I4/mmm In(101)/I4/mmm Bi2O2Se(112) by r²SCAN+rVV10 → smallest cross-interface atomic separation 2.33 Å, interface dipole barrier 0.236 eV
Ta(110) on TiO2(101) (rutile structure) by r²SCAN+rVV10 (remark: this method failed a lab check: a work of adhesion's change between two substrates) → ideal work of separation 2.94 J/m², adhesion work (no more than twice the surface energy of the metal) 2.94 J/m², Young–Dupré contact angle 88.5 °
calcium-ferrite-type CaGa2O4 (Pnma) by DFT-HSE06 → calculated smallest valence-to-conduction band separation at the same k-point 5.18 eV, calculated SOC-corrected band gap 5.08 eV
Fm-3m Cu(111)/Im-3m Mo(111) by r²SCAN+rVV10 → ideal work of separation 3.36 J/m², smallest cross-interface atomic separation 2.52 Å, contact potential Vc 0.866 eV
Fm-3m Ir(111)/Fm-3m Na2S(111) contact by r²SCAN+rVV10 with HSE06 band edges (remark: this method failed a lab check: a barrier's change between two metals on one substrate) → n-type SBH 2.34 eV, p-type SBH 1.24 eV
La2CrO6 (lanthanum chromium oxide) (C2/c) by DFT-HSE06 → calculated Eg 3.24 eV; vs measured: band gap = 2.39 eV (powder, diffuse reflectance absorption edge)
Fm-3m SrO(100) on Fm-3m SnTe(100) by r²SCAN+rVV10 with HSE06 band edges → Ev(SrO) - Ev(SnTe) -1.87 eV, Ec(SrO) - Ec(SnTe) 2.65 eV
1L-BiOCl supported on In(101) by r²SCAN+rVV10 with HSE06 band edges (remark: this method failed a lab check: a barrier's change between two contacts, against spectra) → p-type SBH 3.85 eV